With MEAM (force field), we obtain for Co2FeNi (space group P4/mmm) (+1% uniaxial strain along [100]) a volume of 11.3 Å³/atom.
Calculations on α-silicon nitride (-2.4% uniaxial strain along [11-20], other dimensions held) with GLLB-SC yield a calculated smallest direct gap of 7.695 eV. In experiments on unstrained Si3N4 (P31c), the optical gap is 5.6 eV (powder, diffuse reflectance edge).
With GFN1-xTB (tight binding), we obtain for TaSi3C4 (space group P3m1) an elastic constant C33 of 368.2 GPa and an elastic constant C44 of 63.95 GPa.
With GFN1-xTB (tight binding), we obtain for CoNi2RuSi8 (space group Cmmm) (+1.5% biaxial strain in the (001) plane) a volume of 15.0 Å³/atom.
With GGA-PBE, we obtain for AuGaO2 (space group P3m1) (on the lattice of AgGaO2) (remark: doubtful) a density of states within about 0.2 eV of the Fermi level of 0.316 states/eV per atom.
With GGA-PBEsol, we obtain for Cd3MgS2Se2 (space group Amm2) a volume of 25.7 Å³/atom.
With GGA-PBEsol, we obtain for Ag3Sb (space group P63/mmc) (remark: doubtful) a density of states within about 0.2 eV of the Fermi level of 0.188 states/eV per atom.
With PET-OMat-S (machine-learned potential), we obtain for RuTiS4 (space group Cmmm) (remark: without LO-TO splitting) a top optical phonon of 406 cm-1.
With PBE+U, we obtain for Gd2Ni3Tb2 (space group P-3) a lattice constant a of 11.57 Å and a lattice constant c of 3.992 Å.
With PET-OMat-S+D3(BJ) (machine-learned potential), we obtain for PtS4Sn (space group P3m1) (-0.8% uniaxial strain along [11-20]) a volume of 20.2 Å³/atom.
With PET-OMat-S (machine-learned potential), we obtain for wurtzite zinc sulfide (space group P63mc) (+2% biaxial strain in the (10-10) plane) an energy relative to the unstrained cell of 6.449 meV/atom and a mean in-plane stress, positive in tension of 2.487 GPa.
With rVV10, we obtain for sodium bismuth sulfide (NaBiS2) (space group I41/amd) (+2% biaxial strain in the (001) plane) a mean electron mass of 0.16 m_e.
Calculations on Fe2O3 (space group R-3c) (+3% biaxial strain in the (0001) plane, other dimensions held) with GGA-PBEsol yield a net moment of 0.40 μB/atom. When unstrained Fe2O3 (maghemite (γ)) is measured, the saturation moment per atom is 0.5 μB.
With PBE0@PBE, we obtain for Si3Ge5 (space group P-43m) a calculated band gap of 1.44 eV.
With GGA-PBEsol, we obtain for quartz (silica) (space group P3221) an elastic constant C33 of 114.7 GPa, an elastic constant C44 of 47.29 GPa, a Poisson's ratio (Hill average) of 0.159, a longitudinal speed of sound in a polycrystal of 5.586 km/s, a transverse speed of sound in a polycrystal of 3.557 km/s and an elastic Debye temperature of 507.2 K. Experiment gives it a C33 of 107.2 GPa (quartz, single crystal, 293 K), a C44 of 58.18 GPa (α-quartz, single crystal, 293 K, ultrasonic), a Poisson's ratio of 0.08 (α-quartz, isotropic average), a longitudinal speed of sound of 5.74 km/s (quartz, single crystal, natural), a transverse speed of sound of 4.09 km/s (295 K, Voigt-Reuss-Hill average of measured elastic constants) and a Debye temperature of 570 K (α-quartz, 298 K, from elastic constants).
With HSE06@PBE, we obtain for a sheet of BiSbSeTe2 a calculated band gap of 1.14 eV.